First-principles data

Compound & Space group & Method & Remark & Calculated E$_g$ [eV] & observed \\
\hline
CaSn$_2$Br$_6$ & C2/m & hybrid DFT (HSE06) & - & 3.19 & - \\
Ag2PbPuBr8 & P-1 & hybrid DFT (HSE06) & - & 0.92 & - \\
Y4ZnAl3 & P4/mmm & DFT (r2SCAN) & - & 0.00 & - \\
Ba3CaRh2O9 & C2/c & hybrid DFT (HSE06) & - & 0.85 & - \\
Sc$_2$Rh$_4$ZnSn & R$\bar{3}$m & hybrid DFT (HSE06) & - & 0.00 & - \\
Pm2GeI2 & P-3m1 & hybrid DFT (HSE06) & 4f levels left out & 0.40 & - \\
NbOI$_2$ & C2 & hybrid DFT (HSE06) & - & 1.69 & NbOI2 (C2): optical gap 1.74 eV (nanostructure, 100 nm, optical absorption) \\
CaGeIrO$_6$ & P$\bar{3}$1c & hybrid DFT (HSE06) & - & 1.72 & - \\
Y$_2$Ir$_3$CuGe$_4$ & P$\bar{4}$m2 & hybrid DFT (HSE06) & - & 0.00 & - \\
CaAcAsH$_2$ & Cmcm & hybrid DFT (HSE06) & - & 0.93 & - \\
Nb11W & Immm & DFT (r2SCAN) & - & 0.00 & - \\
TlSrO$_2$Br & P2$_1$/m & hybrid DFT (HSE06) & - & 3.18 & - \\